Simulation summary

monoclinic TiNbMo2N4 [Cm, monoclinic], pressurized to 3 GPa by PBE => cell volume per atom 10.2 A^3/atom
hexagonal CdIn2GeO6 [P-6m2, hexagonal] by r2SCAN => cell volume per atom 13.0 A^3/atom
PbBeS2 [P-6m2] by rev-vdW-DF2 => cell volume per atom 24.0 A^3/atom
tetragonal Ba2FeNbO6 (barium ferroniobate) [P4/mmm, tetragonal], +2.4% uniaxial strain parallel to [001] by PET-OMat-S (machine-learned potential) (remark: not the ground state) => cell volume per atom 14.2 A^3/atom
trigonal Sc2InGa3N6 [P31m, trigonal] by PET-OMat-S (machine-learned potential) => cell volume per atom 13.5 A^3/atom
HfNb3N4 [R-3m] by PET-MAD-S 1.6 (machine-learned potential) => cell volume per atom 11.0 A^3/atom
Pt4Co2Ge3 [Amm2] by PBE => cell volume per atom 14.6 A^3/atom
HfWTi2Si4 [Pm], +2% biaxial strain in the (010) plane by SevenNet-l3i5 (machine-learned potential) => cell volume per atom 15.5 A^3/atom
BaNi2As2 [C2/m], +1.2% biaxial strain in the (001) plane by PET-OMAD-S (machine-learned potential) => cell volume per atom 19.7 A^3/atom
hexagonal VN (vanadium(III) nitride) [P6_3/mmc, hexagonal] by MS2 => cell volume per atom 8.6 A^3/atom [expt.: VN (Fm-3m): volume = 8.79 Å³/atom (diffraction)]
PbAs2S4 [Pnma], +1.5% biaxial strain in the (010) plane by PBE => cell volume per atom 24.2 A^3/atom [expt.: unstrained PbAs2S4 (Pnma): volume = 23.16 Å³/atom (diffraction)]
trigonal ordered Zn0.75Hg0.25S0.25Te0.75 [P3m1, trigonal] by PBEsol => cell volume per atom 27.3 A^3/atom
tetragonal MgAg6 [I4/mmm, tetragonal] by vdW-DF-cx => cell volume per atom 17.2 A^3/atom
cubic barium metatitanate by PBE => cell volume per atom 13.2 A^3/atom [expt.: volume = 12.87 Å³/atom (diffraction)]
Mg5Hg3S4Se4 [R3m], +3% biaxial strain in the (0001) plane by PET-OMAD-S (machine-learned potential) => cell volume per atom 26.1 A^3/atom
hexagonal TiC (titanium(IV) carbide) [P6_3mc, hexagonal] by LDA => cell volume per atom 11.3 A^3/atom [expt.: TiC (Fm-3m): volume = 10.13 Å³/atom (diffraction)]
orthorhombic ordered Cd0.5Hg0.5Se0.25S0.25Te0.5 [Pmm2, orthorhombic] by PBEsol => cell volume per atom 30.5 A^3/atom
rock-salt PbTe [Fm-3m] by revPBE => cell volume per atom 36.8 A^3/atom [expt.: volume = 33.61 Å³/atom (298 K, diffraction)]
orthorhombic CoNiB2 [Pmn2_1, orthorhombic], -1% uniaxial strain parallel to [100] by PBE => cell volume per atom 7.9 A^3/atom
trigonal GaAlCO [P3m1, trigonal], +2.4% uniaxial strain parallel to [0001] by PBE+D3(BJ) => cell volume per atom 12.2 A^3/atom
monoclinic CoNi3Ge2Si2 [Pm, monoclinic], -1.5% (001) biaxial strain by PET-OMat-S (machine-learned potential) => cell volume per atom 12.6 A^3/atom
orthorhombic ordered Sn0.5Si1.5GeC [Pmm2, orthorhombic], -2.4% (100) biaxial strain by PBEsol => cell volume per atom 15.9 A^3/atom
In2ScAlN4 [Cm] by WC => cell volume per atom 14.0 A^3/atom
AlBN2 [R3m] by SevenNet-l3i5 (machine-learned potential) => cell volume per atom 8.4 A^3/atom
Rb2PtI6 [Fm-3m] by PBE => cell volume per atom 42.8 A^3/atom [expt.: volume = 39.20 Å³/atom (diffraction)]
Al2B2N3Sb [Amm2], at 4 GPa by PET-OMAD-S (machine-learned potential) => cell volume per atom 13.4 A^3/atom
monoclinic HfSiGeO6 [P2, monoclinic] by PBE => cell volume per atom 18.4 A^3/atom
GeBiTe2 [C2/m] by PBEsol => cell volume per atom 28.9 A^3/atom
rhombohedral In2CS [R3m, rhombohedral] by vdW-DF2 => cell volume per atom 24.0 A^3/atom
cubic indium mononitride by PBEsol => cell volume per atom 15.5 A^3/atom [expt.: InN (P63mc): volume = 15.39 Å³/atom (diffraction)]
monoclinic ordered HgS0.5Se0.5 [Cm, monoclinic] by Stillinger-Weber (force field) => cell volume per atom 26.6 A^3/atom
hcp elemental potassium [P6_3/mmc, hexagonal] by PBE => cell volume per atom 73.7 A^3/atom [expt.: K (Im-3m): volume = 75.62 Å³/atom (diffraction)]